Within TM, cubic MgZrF₆ is found to have a calculated bandgap energy of 6.86 eV.
Within r²SCAN+D3(BJ)-ATM, HfZr₃Au₂ (P4mm, #99) is found to have a DOS near E_F (about ±0.2 eV) of 0.400 states/eV per atom.
Within DFT (PBEsol), Ba4In3Ga3Si2 (Imm2) (remark: doubtful: the cell and its end members may not have kept one structure) is found to have a mixing energy relative to Ba₂Ga₃Si and Ba₂In₃Si in the P6̄m2 structure of 7.031 meV/atom.
Within PET-OMat-S (machine-learned potential), K₂ZnCl₄ (I4/mmm, #139) (on the lattice of Rb2ZnCl4) is found to have a lowest zone-centre optic mode frequency (negative when imaginary) of 20.07 1/cm.
NbIr (P4/mmm, #123) (-1% uniaxial strain along [100]) was studied in HSE06 hybrid DFT, where its DOS near E_F (about ±0.2 eV) equals 0.664 states/eV per atom and its avg. Fermi velocity v_F equals 7.401 10⁵ m/s.
Within HSE06 hybrid DFT, Cu₂HgSiSTeSe₂ (Cm, #8) is found to have a hole effective mass (harmonic mean over directions) of 0.253 m_e and a mixing energy relative to Cu₂HgSiSSe₃ and Cu₂HgSiSTe₃ in the Cm structure of 5.555 meV/atom.
Within MACE-MPA-0 (machine-learned potential), BaZrS₃ (Cmmm, #65) (remark: without LO-TO splitting) is found to have a maximum zone-center phonon frequency (no LO-TO splitting) of 347 1/cm.
Within HSE06 hybrid DFT, CrGa (P2₁3, #198) (remark: not the ground state; doubtful) is found to have a lowest zone-centre optic mode frequency (negative when imaginary) of -211.6 1/cm.
Within DFT-LDA, In₂Ga₂AlSb₅ (R3m, #160) is found to have a formation energy from the elements of -0.12 eV/atom.
Within r2SCAN meta-GGA, NbPd₂ (Immm, #71) (-1% biaxial strain in the (100) plane) is found to have a lowest zone-centre optic mode frequency (negative when imaginary) of 137.8 1/cm.
Au5SiP (P4/mmm) was studied in HSE06 hybrid DFT, where its calculated bandgap energy equals 0.00 eV.
Within PET-OMAD-S (machine-learned potential), TeSe (C2, #5) is found to have a volume of 27.8 A^3/atom.
LaYMo₂N₆ (Pm, #6) (+1.2% uniaxial strain along [001]) was studied in DFT (PBEsol) (remark: doubtful), where its average electronic part of the relative permittivity equals 8.138 and its directionally averaged long-wavelength refractive index equals 2.853.
Within TPSS, AgAuSb (P4/nmm, #129) is found to have a DOS near E_F (about ±0.4 eV) of 0.308 states/eV per atom.
SbO₂ (C2/m, #12) was studied in rVV10 (remark: without LO-TO splitting), where its maximum zone-center phonon frequency (no LO-TO splitting) equals 782 1/cm.
Within MS1, WIn2AsO8 (Cmmm) is found to have a volume of 12.0 A^3/atom.
MgLu2HfO6 (R-3) was studied in DFT-LDA, where its volume equals 12.0 A^3/atom.
Within DD-PBE0, ZnGa₄P₄S (R3m, #160) (on the lattice of CdGa4P4S) is found to have a calculated bandgap energy of 1.99 eV.
Within r2SCAN meta-GGA, Nb₆SbAl (Pm3̄, #200) is found to have a mass density of 8.165 g/cc, an average nearest-neighbour interatomic distance of 2.638 Å, an a-axis lattice constant of 5.237 Å and a mean distance between the antimony site and the 12 closest atoms of 2.945 Å.
Ti₃NbCN₃ (P4/mmm, #123) was studied in DFT (PBEsol), where its C33 equals 662.5 GPa, its C44 equals 170.5 GPa, its Voigt-Reuss-Hill Poisson ratio ν_VRH equals 0.224, its longitudinal sound velocity v_l (polycrystalline) equals 9.675 km s⁻¹, its transverse elastic wave velocity in the polycrystal equals 5.768 km s⁻¹ and its elastic Debye temperature θ_D equals 889.0 K.
TaZnGaGe (I4̄m2, #119) was studied in DFT (PBEsol), where its lowest zone-centre optic mode frequency (negative when imaginary) equals 58.35 1/cm, its 300 K lattice-scattering resistivity in the basal plane equals 34.01 μΩ cm, its phonon resistivity ρ_ph parallel to c at room temperature equals 38.38 μΩ cm, its λ_e-ph equals 0.487 and its electron mean free path λ (300 K) equals 5.041 nm.
Within r2SCAN meta-GGA, Cs₃RbLi₂P₂ (Pm, #6) (remark: without LO-TO splitting) is found to have a maximum zone-center phonon frequency (no LO-TO splitting) of 507 1/cm.
TaNbAu₃ (Cmcm, #63) was studied in r²SCAN+SOC (remark: doubtful: it includes the strain energy of another functional's geometry), where its mixing energy relative to Nb₂Au₃ and Ta₂Au₃ in the I4/mmm structure equals -1.863 meV/atom.
Within WC, Pb2AlNbO6 (Fm-3m) (remark: doubtful: it includes the strain energy of another functional's geometry) is found to have a formation energy from the elements of -2.21 eV/atom.
TbSBr (Pmmn, #59) was studied in HSE06+D3(BJ) (remark: not the ground state), where its magnetic moment equals 2.00 μB/atom.
Within DFT-LDA, Al₂TeSe₄ (I4/m, #87) (-1% uniaxial strain along [110]) (remark: doubtful: the k-points may have missed a band edge, or a crossing of bands) is found to have a calculated min. direct gap of 1.687 eV.
InGa6AlN8 (P-42m) was studied in r2SCAN meta-GGA, where its mass density equals 5.953 g/cc, its average nearest-neighbour interatomic distance equals 1.944 Å, its a-axis lattice constant equals 4.546 Å, its lattice constant c equals 9.074 Å and its mean distance between the indium site and the 4 closest atoms equals 2.118 Å.
CdHgZn₂S₄ (P4̄2m, #111) was studied in HSE06 hybrid DFT, where its lowest zone-centre optic mode frequency (negative when imaginary) equals 44.67 1/cm.
Within r²SCAN+D3(BJ), CdHfO₃ (R3̄, #148) is found to have a lowest zone-centre optic mode frequency (negative when imaginary) of 107.9 1/cm, an average electronic part of the relative permittivity of 4.288, a directionally averaged long-wavelength refractive index of 2.071 and an optical anisotropy Δn (n_e − n_o) of -0.085.
Na₂CuAs (Cmcm, #63) was studied in DFT (PBEsol), where its calculated min. direct gap equals 0.647 eV.
vacancy-ordered double perovskite Cs₂PtCl₆ (at 3 GPa) was studied in DFT (PBEsol), where its volume equals 25.1 A^3/atom. Measurements on Cs2PtCl6 (Fm-3m) at ambient pressure find a volume of 29.41 Å³/atom (diffraction).
zinc-blende AlP (F-43m) (+3% shear strain between [110] and [001]) was studied in r²SCAN+D3(BJ)-ATM, where its strain energy per atom equals 3.849 meV/atom and its shear stress equals 2.020 GPa.